Computed values

In3GaAl2As6 (space group #8) / r2SCANh / theoretical minimum direct band gap 1.287 eV / median energy of optical transitions 4.667 eV
La4SnPbO10 (space group #10) / LDA / theoretical minimum direct band gap 1.446 eV
YOI (space group #166), under biaxial strain of +2.4% in the (0001) plane / rev-vdW-DF2 / theoretical minimum direct band gap 2.479 eV
C6H6N2O2Te (space group #2) / AK13 / theoretical minimum direct band gap 2.482 eV
Ba3Mg2Cu2As4 (space group #164), uniaxial strain ∥ [11-20]: +2% / B1WC / theoretical minimum direct band gap 1.267 eV
La3CuSnSe7 (space group #173) / CAM-B3LYP / theoretical minimum direct band gap 5.174 eV
KGaPbS4 (space group #82) / DD-r2SCANH / theoretical minimum direct band gap 3.075 eV
InAl5P6 (space group #21), under biaxial strain of -1.5% in the (001) plane / r²SCAN / theoretical minimum direct band gap 2.008 eV
ScGaNb2O8 (space group #2), under biaxial strain of +3% in the (010) plane / HSE06 / theoretical minimum direct band gap 4.583 eV
C16H16N2Se4 (space group #2) / r2SCAN+D3(BJ) / theoretical minimum direct band gap 1.504 eV
ZnSnO3 (space group #155), constrained to the ZnPbO3 lattice / HSEsol / theoretical minimum direct band gap 2.841 eV; vs experiment: unstrained ZnSnO3 (R-3): optical gap = 3.7 eV (at an unstated temperature, by optical absorption)
CdHg4Se3Te2 (space group #8) / HISS / theoretical minimum direct band gap 0.393 eV
AlSe, sheet, +1% biaxial strain in its plane / HSE06@PBE / theoretical minimum direct band gap 3.370 eV
Kr (space group #194) / HSE06+D3 / theoretical minimum direct band gap 8.648 eV; vs experiment: Kr (solid, Fm-3m): band gap = 11.7 eV (20 K, optical absorption)
LuZnPO (space group #166) / PBEsol / theoretical minimum direct band gap 0.991 eV
ordered PbS0.75Te0.25 (space group #15) / MVS / theoretical minimum direct band gap 0.573 eV
Rb4AgI5 (space group #71), constrained to the Rb4KI5 lattice / HSE06 / theoretical minimum direct band gap 3.310 eV
Ag5Se2Cl (space group #12), under biaxial strain of +2.4% in the (001) plane / HSE06 / theoretical minimum direct band gap 2.154 eV / hole effective mass (harmonic mean over directions) 0.635 mₑ / total energy per atom referenced to zero strain 4.945 meV atom⁻¹ / average in-plane stress (tensile positive) 1.529 GPa
CsRbCdFeH6 (space group #156), constrained to the CsRbMgFeH6 lattice / r²SCAN / theoretical minimum direct band gap 1.990 eV
InGa2Al3As6 (space group R3) / HSE06 / theoretical minimum direct band gap 1.646 eV
C6H4N2O4 (space group #14) / HISS / theoretical minimum direct band gap 3.905 eV
CdZn3O4 (space group R-3m), -2% biaxial strain in the (0001) plane / PBEsol / theoretical minimum direct band gap 0.263 eV; vs experiment: CdZn3O4 (alloy, P63mc): band gap = 2.46 eV (film, near-band-edge luminescence)
CdHg3MgTe5 (space group #160), at p = 1.5 GPa / HSE06 / theoretical minimum direct band gap 0.631 eV
C6H6N2OS2 (space group #4), at p = 2 GPa / HSE06+D3(BJ) / theoretical minimum direct band gap 2.604 eV